formula, symmetry, system, method, remark, result, lab value
Li3Ag3PAs, P3m1, at 20 GPa, PBEsol, -, lattice parameter along the a axis 4.093 Å; c-axis lattice parameter 7.222 Å; ρ 7.135 g cm⁻³; average nearest-neighbor distance 2.338 Å; shortest center-to-vertex distance in the Li coordination polyhedron 2.263 Å; longest center-to-vertex distance in the Li coordination polyhedron 2.659 Å, -
NaMnF4, P2_1/c, -, PBE, -, lattice parameter along the a axis 5.821 Å; b-axis length 4.999 Å; c-axis lattice parameter 5.902 Å; ρ 3.142 g cm⁻³; average nearest-neighbor distance 1.936 Å; conventional unit-cell parameter β 108.7 °, "a = 5.736, b = 4.892, c = 5.748 Å (single crystal, single-crystal X-ray diffraction, on the paper's own axes)"
Zr3NbC4, R-3m, -, PBE, -, lattice parameter along the a axis 3.286 Å; c-axis lattice parameter 32.24 Å; ρ 6.849 g cm⁻³; average nearest-neighbor distance 2.312 Å; shortest center-to-vertex distance in the Nb coordination polyhedron 2.275 Å; longest center-to-vertex distance in the Nb coordination polyhedron 2.275 Å, -
CdZn3S2Te2, Cmm2, P2 order, PBEsol, -, lattice parameter along the a axis 8.307 Å; b-axis length 8.219 Å; c-axis lattice parameter 5.799 Å; ρ 5.266 g cm⁻³; average nearest-neighbor distance 2.453 Å, -
ordered W0.25Mo0.75Te2, Imm2, (010)-plane biaxial strain: +1%, rev-vdW-DF2, -, lattice parameter along the a axis 3.570 Å; b-axis length 27.99 Å; c-axis lattice parameter 6.184 Å; ρ 8.020 g cm⁻³; average nearest-neighbor distance 2.739 Å; shortest center-to-vertex distance in the Mo coordination polyhedron 2.738 Å, -
CoNiSi2, Pmc21, -1.6% biaxial strain in the (001) plane, PBEsol, -, lattice parameter along the a axis 3.057 Å; b-axis length 5.658 Å; c-axis lattice parameter 5.273 Å; ρ 6.328 g cm⁻³; average nearest-neighbor distance 2.250 Å; shortest center-to-vertex distance in the Ni coordination polyhedron 2.271 Å, -
ordered SrZr0.5Ti0.5O3, I4/m, (001)-plane biaxial strain: -0.75%, PBE, -, lattice parameter along the a axis 5.645 Å; c-axis lattice parameter 8.202 Å; ρ 5.215 g cm⁻³; average nearest-neighbor distance 2.117 Å; shortest center-to-vertex distance in the Zr coordination polyhedron 2.088 Å; longest center-to-vertex distance in the Zr coordination polyhedron 2.104 Å, -
1T-PtSe2, -, -, PBE+D3(BJ), -, lattice parameter along the a axis 3.772 Å; c-axis lattice parameter 4.808 Å; ρ 9.897 g cm⁻³; average nearest-neighbor distance 2.527 Å; shortest center-to-vertex distance in the Pt coordination polyhedron 2.527 Å; longest center-to-vertex distance in the Pt coordination polyhedron 2.527 Å, "a = 3.724, c = 5.062 Å (trigonal, C6), density = 9.53 g/cm³"
ordered WSnS1.5Se2.5, P3m1, 2 GPa, PBE+D3(BJ), -, lattice parameter along the a axis 3.403 Å; c-axis lattice parameter 24.28 Å; ρ 7.474 g cm⁻³; average nearest-neighbor distance 2.580 Å; shortest center-to-vertex distance in the W coordination polyhedron 2.465 Å; longest center-to-vertex distance in the W coordination polyhedron 2.557 Å, -
TaNbO5, P2/m, -0.5% biaxial strain in the (100) plane, r2SCAN, -, lattice parameter along the a axis 6.242 Å; b-axis length 3.768 Å; c-axis lattice parameter 7.304 Å; ρ 6.840 g cm⁻³; average nearest-neighbor distance 1.946 Å; shortest center-to-vertex distance in the O coordination polyhedron 1.916 Å, -
CdGePAs, R3m, 2 GPa, PBE+D3(BJ), -, lattice parameter along the a axis 4.063 Å; c-axis lattice parameter 19.76 Å; ρ 5.129 g cm⁻³; average nearest-neighbor distance 2.376 Å; mean distance d_avg of the 3 nearest atoms from the Cd site 2.445 Å, -
Ag2MnSnS4, I-42m, (001)-plane biaxial strain: -1%, PBEsol, -, lattice parameter along the a axis 5.507 Å; c-axis lattice parameter 11.82 Å; ρ 4.796 g cm⁻³; average nearest-neighbor distance 2.403 Å; shortest center-to-vertex distance in the Ag coordination polyhedron 2.492 Å; longest center-to-vertex distance in the Ag coordination polyhedron 2.492 Å, "unstrained Ag2MnSnS4 (agmantinite, orthorhombic, Pmn21): density = 4.574 g/cm³ (natural mineral, from X-ray cell)"
olivine-type CaCoGeO4, -, -, PBE+U, -, lattice parameter along the a axis 11.37 Å; b-axis length 6.449 Å; c-axis lattice parameter 5.063 Å, -
Li6CSe, P-6m2, -, PBEsol, doubtful, lattice parameter along the a axis 4.047 Å; c-axis lattice parameter 7.329 Å; average nearest-neighbor distance 2.177 Å; longest center-to-vertex distance in the Li coordination polyhedron 2.564 Å, -
CaSe2, I4/mmm, +3% uniaxial strain parallel to [001], PBE+D3(BJ), -, lattice parameter along the a axis 3.904 Å; c-axis lattice parameter 10.20 Å; ρ 4.232 g cm⁻³; average nearest-neighbor distance 2.649 Å; shortest center-to-vertex distance in the Se coordination polyhedron 2.462 Å; longest center-to-vertex distance in the Se coordination polyhedron 2.462 Å, -
ordered In0.5Ga0.5Se0.5Te0.5, Fmmm, -, PBE, -, lattice parameter along the a axis 6.640 Å; b-axis length 11.76 Å; c-axis lattice parameter 11.99 Å; ρ 5.549 g cm⁻³; average nearest-neighbor distance 2.733 Å; shortest center-to-vertex distance in the Ga coordination polyhedron 2.468 Å, -